DFT results

PBEsol predicts that InY2AlN4 [P3m1] has an atomic volume of 15.4 Å³ per atom. MACE-MPA-0 (machine-learned potential) gives LaScO3 [P3m1] an atomic volume of 14.3 Å³ per atom. When LaScO3 (Pnma) is measured, the volume is 13.31 Å³/atom (diffraction). PET-OMat-S (machine-learned potential) gives Fe2CoNi [I-4m2] (ε_[110] = +1.2%, uniaxial) an atomic volume of 11.3 Å³ per atom. PBE gives InGaAlP3 [P3m1] an atomic volume of 22.8 Å³ per atom. PBEsol predicts that In3ClBr2 [P-6m2] has an atomic volume of 32.5 Å³ per atom. PBEsol predicts that RuRhCo2 [Cmmm] (+0.8% isotropic strain within the (001) plane) has an atomic volume of 11.9 Å³ per atom. PET-MAD-S 1.6 (machine-learned potential) predicts that W3GeSi5 [Imm2] (+0.8% isotropic strain within the (001) plane) has an atomic volume of 13.8 Å³ per atom. MACE-MPA-0 (machine-learned potential) predicts that Cr2O3 [R-3c] (-2% isotropic strain within the (10-10) plane) has an atomic volume of 10.0 Å³ per atom. In the lab, unstrained Cr2O3 (R-3c) shows a volume of 9.64 Å³/atom (diffraction). PET-OMat-S (machine-learned potential) gives ordered CdSe0.25Te0.75 [Cm] (-1.2% isotropic strain within the (100) plane) an atomic volume of 34.2 Å³ per atom. r2SCAN predicts that IrAl3 [R-3m] (ε_[1-100] = -2.4%, uniaxial) has an atomic volume of 14.8 Å³ per atom. r2SCAN gives chalcopyrite CuGaSe2 an atomic volume of 21.8 Å³ per atom. Experiment gives CuGaSe2 (I-42d) a volume of 21.76 Å³/atom (293 K, diffraction). PBEsol gives ordered Hf0.5Zr0.5O2 [P-4m2] an atomic volume of 11.0 Å³ per atom.